Calculated properties

When palladium-site zinc (Zn_Pd) in Cu5Pd (Cmmm) (dopant: Zn, 25%) is calculated with LDA (VWN), the N(E) within ~0.4 eV of EF is 0.300 states/eV per atom.
We ran r2SCAN on RbKZnGe (Amm2) and found that its bulk elastic modulus is 17 GPa.
We ran HSE12s on Sn2ZrS2Se4 (Cm) and found that its calculated energy band gap is 1.00 eV.
We ran PBEsol on the (101) surface of V8Pt (I4/mmm) (8.6 Å film) and found that its electron work function is 3.81 eV.
When P substituting for Se (site 4 of 4) in NbMoS2Se2 (Pm) (1 in 8) is calculated with v2-sregTM, the N(E) within ~0.4 eV of EF is 0.378 states/eV per atom.
We ran BEEF-vdW on neutral antisite titanium on the iridium sublattice (Ti_Ir) in IrTiSi (P31m) (27 atoms/cell) (remark: doubtful: the average over energy may be far from the value at the Fermi level itself, and can even change the other way) and found that its N(E) within ~0.4 eV of EF is 0.639 states/eV per atom.
We ran HISS on the IrAsTe (001) surface (P213) (9.2 Å thick layer) (remark: doubtful: it includes the strain energy of another functional's geometry) and found that its surface energy per unit area is 1.31 J m⁻².
When GaZnTiHf (I-4m2) is calculated with HSE06, the N(E) within ~0.4 eV of EF is 0.557 states/eV per atom.
We ran PBEsol on the TiY5N6 (010) surface (C2/m) (5.0 Å thick layer) and found that its electron work function is 2.40 eV.
We ran WC on palladium-site cobalt (Co_Pd) in Al2Pd (Fm-3m) (1 of 8 replaced) and found that its N(E) within ~0.4 eV of EF is 0.426 states/eV per atom.
We ran HSE06 on aluminum-site iron (Fe_Al) (next to 6 Al and 6 Nb) in Al5Nb3 (P4/mmm) (1 of 20 replaced) (remark: doubtful) and found that its net spin magnetisation per cell is 2.402 μ_B.
We ran r2SCANh on oxygen-site silicon (Si_O) (next to 2 Mo and 1 Ni) in wolframite-type nickel molybdate (1 of 32 replaced) (remark: not the ground state; doubtful: the cell isn't fully relaxed) and found that its calculated maximum gap around the Fermi energy is 1.276 eV, its net spin magnetisation per cell is 12 μ_B and its largest single-site spin moment (m_max) is 1.691 μ_B. Measurements on undoped NiMoO4 (P2/c) find a band gap of 1.7 eV (polycrystal, 295 K, optical reflectance edge).
We ran r2SCAN+D3(BJ) on gallium-site cadmium (Cd_Ga) (site 4 of 6) in Ga6N3P2As (Pm) (1 of 12 replaced) and found that its N(E) within ~0.4 eV of EF is 0.076 states/eV per atom.
We ran SevenNet-0 (machine-learned potential) on Cu2YbLiP2 (P-3m1) and found that its cell volume per atom is 15.1 Å3/atom.
We ran r2SCAN on the (101) surface of Zr5Fe4Rh (P4/mmm) (12.4 Å film) and found that its magnetization M is 0.40 Bohr magnetons per atom.
When the GaZnFe4 (110) surface (C2/m) (10.5 Å thick layer) is calculated with BEEF-vdW, the magnetization M is 1.63 Bohr magnetons per atom.
When the (101) surface of Ti3Ir2Pd (P4/mmm) (11.1 Å film) is calculated with HSE06, the calculated energy band gap is 0.00 eV.
When the ordered Cd0.8Zn0.2S (11-20) surface (R3m) (4.0 Å thick layer) is calculated with r2SCAN, the IP is 6.26 eV.
We ran HSE06 on yttrium-site antimony (Sb_Y) in AlB2-type yttrium diboride (P6/mmm) (1 of 18 replaced) and found that its N(E) within ~0.4 eV of EF is 0.214 states/eV per atom.
We ran optB88-vdW on the Rh2Ir (001) surface (I41/amd) (17.1 Å thick layer) and found that its calculated energy band gap is 0.00 eV.
We ran HSE06 on a neutral Hf vacancy in AgInHfS4 (Imma) (56-atom cell, from the pure elements) (remark: doubtful: it includes the strain energy of another functional's geometry) and found that its E_form is 11.03 eV.
We ran PBEsol on a neutral V-on-W antisite (site 2 of 2) in WVS2Se2 (Pm) (24-atom cell) and found that its N(E) within ~0.4 eV of EF is 0.418 states/eV per atom, its spin polarization near the Fermi level is -13.14 %, its net spin magnetisation per cell is 3.219 μ_B and its largest single-site spin moment (m_max) is 0.941 μ_B.
When silver-site lithium (Li_Ag) in AgMgCa4 (P4/mmm) (1 of 4 replaced) is calculated with r2SCAN+rVV10, the N(E) within ~0.4 eV of EF is 0.863 states/eV per atom.
When a neutral vacancy on the nitrogen sublattice (V_N) (site 2 of 7) in InSc5YN7 (Cm) (28-atom supercell, referenced to the pure elements) is calculated with MACE-MPA-0 (machine-learned potential), the E_form is 2.53 eV.